Simulation summary

r²SCAN+rVV10 predicts that a sheet of Ge2Te3 (R-3m) (1 layer) has a calculated band gap Eg of 0.0 eV.
HSE06 gives hexagonal AlCrTi4C2 (P-6m2) a calculated band gap Eg of 0.0 eV.
HSE06 gives a thin film exposing the (10-10) face of Zr2ScN3 (about 11 Å thick ({211} on the underlying cubic axes), with O for the outermost N) a calculated band gap Eg of 0.0 eV.
r²SCAN+rVV10 gives the (110) surface of IrNi3 (P4/mmm) (7.3 Å film) a calculated band gap Eg of 0.0 eV.
HSE06 predicts that a thin film exposing the (100) face of NiS2 (about 9 Å thick, with O for the outermost S) has a calculated band gap Eg of 0.0 eV.
HSE06+D3 gives a sheet of Ca2CdI6 (C2/m) (3 layers) a calculated band gap Eg of 3.7 eV.
HSE06 gives trigonal Sn2AuNi2 (P3m1) a calculated band gap Eg of 0.0 eV.
HSE06 predicts that orthorhombic ordered Ga0.2Al0.8P0.2Sb0.8(100) surface (Imm2) (6.4 Å film) has a calculated band gap Eg of 0.7 eV.
r²SCAN+rVV10 gives the (10-11) surface of Pd2Ni3 (R-3m) (4.5 Å film) a calculated band gap Eg of 0.0 eV.
r²SCAN gives a free-standing 2D crystal of monoclinic ordered Hf0.5Ti0.5Se1.25Te0.75 (Pm) (2 layers) a calculated band gap Eg of 0.0 eV.
r²SCAN+D3(BJ) gives rhombohedral ZnCu6 (R-3) a calculated band gap Eg of 0.0 eV.
HSE06 predicts that Ca2PtSi (P21/m) has a calculated band gap Eg of 0.0 eV.
HSE06 predicts that monoclinic Al4GaInSc6N12 (Cm) has a calculated band gap Eg of 3.6 eV.
r²SCAN gives monoclinic SnGe4C(010) surface (Cm) (5.7 Å film) a calculated band gap Eg of 0.0 eV.
HSE06 predicts that chalcopyrite GaCuS2 has a calculated band gap Eg of 2.2 eV. In the lab, GaCuS2 (I-42d) shows a band gap of 2.43 eV (chalcopyrite).
HSE06 gives cubic Al2Y6O(111) surface (Fm-3m) (21.8 Å film) a calculated band gap Eg of 0.0 eV.
HISS gives rhombohedral MnPbLi2Cl6 (R-3) a calculated band gap Eg of 4.9 eV.
r²SCAN gives cubic MnTi4Se8(001) surface (F-43m) (5.2 Å film) a calculated band gap Eg of 0.0 eV.
r²SCAN predicts that tetragonal Ni2CoFe2Mn (P4mm) has a calculated band gap Eg of 0.0 eV.
rev-vdW-DF2 gives galena (PbS) (Fm-3m) a calculated band gap Eg of 0.5 eV. Measurements on it find a band gap of 0.41 eV (cubic, 298 K).
HSE06 predicts that monoclinic TiIn2F6(010) surface (C2/m) (11.3 Å film) has a calculated band gap Eg of 2.2 eV.
HSE06 gives monoclinic Cu2AgAu2Pd2 (C2/m) a calculated band gap Eg of 0.0 eV.
HSE06 gives orthorhombic Co5Fe2Ge(100) surface (Pbam) (7.3 Å film) a calculated band gap Eg of 0.0 eV.
HSE06 predicts that GeSc2Te4 (I-4m2) has a calculated band gap Eg of 0.8 eV.
HSE06 predicts that a thin film exposing the (001) face of CoBa2N2 (about 13 Å thick (on the ordered crystal's own axes), with C for the outermost N) has a calculated band gap Eg of 1.2 eV.
SOGGA predicts that a thin film exposing the (100) face of Zn2Ag2La (about 8 Å thick (on the ordered crystal's own axes)) has a calculated band gap Eg of 0.0 eV.
HISS predicts that the (110) surface of Ag5Al4 (I4/mmm) (12.3 Å film) has a calculated band gap Eg of 0.0 eV.
HSE06 gives tetragonal KCsTe (P4/nmm) a calculated band gap Eg of 2.7 eV.
PBEsol predicts that monoclinic Sr2GeO4(100) surface (P2_1/m) (10.8 Å film) has a calculated band gap Eg of 3.3 eV.
HISS gives tetragonal ZnTl2F4(100) surface (I4/mmm) (4.1 Å film) a calculated band gap Eg of 6.0 eV.
PBEsol gives the (11-20) surface of ThCu2P2 (P-3m1) (4.0 Å film) a calculated band gap Eg of 0.4 eV.
PBEsol predicts that tetragonal Zn2Au2Sr(100) surface (P4/nmm) (4.5 Å film) has a calculated band gap Eg of 0.0 eV.